hexagonal Pd2As [P-62m] | r2SCAN meta-GGA | volume: 16 Å^3/atom; vs measured: Pd2As (Cmc21): volume 14.98 Å³/atom (diffraction)
tetragonal Rh2HoGe2 [I4/mmm] | r2SCAN meta-GGA | electron-phonon resistivity at 300 K: 28 μΩ-cm
2H-molybdenum ditelluride [P63/mmc], conduction electrons | r²SCAN+SOC (remark: The undoped crystal's own electrons and holes change the coefficient by 10 μV/K or more up to 10¹⁹ per cm³ at 900 K, and the second set's often at heavier doping and lower temperature too. Those values hang on the gap, and on giving electrons and holes the same relaxation time. r2SCAN usually makes a gap too narrow. HSE06 gives these bands a gap of 1.15 eV) | thermoelectric power at 300 K and a carrier density of 1e+18 cm⁻³: -585 μV K⁻¹ | thermoelectric power at 300 K and a carrier density of 1e+19 cm⁻³: -388 μV K⁻¹ | thermoelectric power at 300 K and a carrier density of 1e+20 cm⁻³: -204 μV K⁻¹ | thermoelectric power at 300 K and a carrier density of 1e+21 cm⁻³: -79 μV K⁻¹
hexagonal PtDyAs [P63/mmc] | r2SCAN meta-GGA | Dy RMS displacement per axis at 0 K: 0.036 Å | Pt RMS displacement per axis at 0 K: 0.035 Å | As RMS displacement per axis at 0 K: 0.040 Å